Computed values

PBEsol+D3 run on B1 beryllium selenide finished: volume per atom = 14.2 Å^3/atom
PBE run on indium gallium phosphide In3GaP4 (P-4m2), -0.8% biaxial strain parallel to (001) finished: volume per atom = 24.8 Å^3/atom
SevenNet-0 (machine-learned potential) run on hexagonal WO3 (P6/mmm), at 5 GPa finished: volume per atom = 15.2 Å^3/atom; vs measured: WO3 (P6/mmm) at ambient pressure: volume 14.99 Å³/atom (diffraction)
rev-vdW-DF2 run on B1 gallium phosphide, at 1.5 GPa finished: volume per atom = 16.7 Å^3/atom; vs measured: GaP (F-43m) at ambient pressure: volume 20.24 Å³/atom (diffraction)
r2SCAN+SOC run on ThSbSe (P4/nmm) finished: volume per atom = 26.9 Å^3/atom
PBE+D3(BJ) run on wurtzite lithium bromide finished: volume per atom = 24.5 Å^3/atom; vs measured: LiBr (Fm-3m): volume 20.81 Å³/atom (diffraction)
vdW-DF-cx run on tungsten titanium oxide WTiO4 (Pmn21), at 2 GPa finished: volume per atom = 10.7 Å^3/atom
PET-OMat-S+D3(BJ) (machine-learned potential) run on tetragonal barium titanate (P4mm), -0.8% biaxial strain parallel to (110) finished: volume per atom = 12.9 Å^3/atom; vs measured: unstrained BaTiO3 (P4mm): volume 12.85 Å³/atom (diffraction)
PBE run on Sn2SSe (Pmm2) finished: volume per atom = 26.9 Å^3/atom
WC run on indium scandium nitride InSc5N6 (Cm) finished: volume per atom = 13.5 Å^3/atom
LDA run on CuPt-ordered GaInP2 finished: volume per atom = 22.5 Å^3/atom
PBEsol run on Ge2In2STe4 (Cm), at 4 GPa finished: volume per atom = 25.0 Å^3/atom
MACE-MPA-0+D3(BJ) (machine-learned potential) run on niobium vanadium oxide NbVO5 (Pnma) finished: volume per atom = 17.1 Å^3/atom
MACE-MPA-0+D3(BJ) (machine-learned potential) run on Sn3SiO8 (Cmmm) finished: volume per atom = 11.1 Å^3/atom
PBEsol run on magnesium cadmium telluride MgCdTe2 (P4/mmm) finished: volume per atom = 26.9 Å^3/atom
GFN1-xTB (tight binding) run on tetragonal silver iodide, +1.5% biaxial strain parallel to (001) (remark: doubtful: it relaxed to a cell whose proportions differ from the given one's by over 8%) finished: volume per atom = 31.7 Å^3/atom; vs measured: unstrained AgI (P6mm): volume 34.45 Å³/atom (diffraction)
GFN1-xTB (tight binding) run on SnSi5C6 (Cm) finished: volume per atom = 11.5 Å^3/atom
SevenNet-l3i5 (machine-learned potential) run on strontium hafnium zirconium oxide Sr2HfZrO6 (Pmma) finished: volume per atom = 14.2 Å^3/atom
optB88-vdW run on face-centered cubic gold finished: volume per atom = 17.9 Å^3/atom; vs measured: volume 16.96 Å³/atom (diffraction)
r²SCAN run on Mn-Au compound MnAu (Pm-3m) (remark: not the ground state) finished: volume per atom = 16.5 Å^3/atom
MACE-MPA-0 (machine-learned potential) run on lithium tantalum niobium oxide Li2TaNbO6 (R3), ε_[0001] = +3.6%, uniaxial finished: volume per atom = 11.2 Å^3/atom
PET-OMAD-S (machine-learned potential) run on Al6NP3Sb2 (P3m1), at 3 GPa finished: volume per atom = 20.3 Å^3/atom
LDA run on AlGaAsSb (P3m1) finished: volume per atom = 25.2 Å^3/atom
MEAM (force field) run on MnFeCo2 (P2/m), +1.2% biaxial strain in the (010) plane finished: volume per atom = 11.6 Å^3/atom